According to DFT-HSE06, orthorhombic copper cadmium germanium sulfide (based on the r2SCAN crystal structure) has a computed least direct gap of 1.68 eV. Experimentally, it has a band gap of 2.04 eV (powder, external quantum efficiency edge).